Simulation summary

monoclinic S6Se2Sn3Ti (space group C2, monoclinic), I_Se defect, 1 out of 4 by HSE06 => theoretical widest gap near the Fermi level 0.994 eV, theoretical gap between filled and empty levels 0.000 eV
rhombohedral AgCNO (space group R-3, rhombohedral) by r²SCAN => theoretical widest gap near the Fermi level 3.319 eV, theoretical gap between filled and empty levels 3.319 eV
rhombohedral AlCd3InO6 (space group R3m, rhombohedral), neutral V_Cd defect (site 1 of 3), periodic cell with 33 atoms by HSE06 => theoretical widest gap near the Fermi level 0.876 eV, theoretical gap between filled and empty levels 0.031 eV, net spin moment of the cell 2 μB, largest spin moment on one atom 0.565 μB
monoclinic Al2GaIn3Sb6 (space group P2, monoclinic), Hg_In defect (site 1 of 2), 1 out of 6 by r2SCAN+D3(BJ)-ATM => theoretical widest gap near the Fermi level 0.517 eV, theoretical gap between filled and empty levels 0.000 eV
GaNbO4 (space group I41md), neutral Ga vacancy, 36-atom cell by PBEsol (remark: doubtful: the moment doesn't fit the electron count, so bands are partly filled on this k-mesh) => theoretical widest gap near the Fermi level 2.019 eV, theoretical gap between filled and empty levels 0.000 eV
trigonal ordered Ge0.25Si0.75 (space group P3m1, trigonal) by HSE06 => theoretical widest gap near the Fermi level 0.948 eV, theoretical gap between filled and empty levels 0.948 eV
2H-S2Sn (space group P-3m1, trigonal) by LDA => theoretical widest gap near the Fermi level 1.241 eV, theoretical gap between filled and empty levels 1.241 eV [observed: band gap 2.22 eV (single crystal, n-type, grown by chlorine vapor transport)]
demicheleite-(Br) (BiBrS), Cl_Br defect, 1 out of 8 by PBE0@PBE => theoretical widest gap near the Fermi level 3.307 eV, theoretical gap between filled and empty levels 3.307 eV [observed: undoped BiBrS (Pnma): optical gap 1.96 eV (optical absorption)]
orthorhombic CsGdTe3Zn (space group Cmcm, orthorhombic) by HSE06 => theoretical widest gap near the Fermi level 1.884 eV, theoretical gap between filled and empty levels 1.884 eV, largest spin moment on one atom 7.051 μB [observed: optical gap 2.13 eV (at an unstated temperature, by optical absorption, on a single crystal)]
tetragonal Hf2Ni4Sb4Zr (space group I-42m, tetragonal) by r²SCAN => theoretical widest gap near the Fermi level 0.802 eV, theoretical gap between filled and empty levels 0.802 eV
orthorhombic ClH3K4 (space group Cmmm, orthorhombic), Br_Cl defect, 1 out of 8 by PBEsol => theoretical widest gap near the Fermi level 3.537 eV, theoretical gap between filled and empty levels 3.537 eV
cubic BHfRh3 (space group Pm-3m, cubic), Zr_Hf defect, 1 out of 7 by PBE0+SOC => theoretical widest gap near the Fermi level 0.676 eV, theoretical gap between filled and empty levels 0.676 eV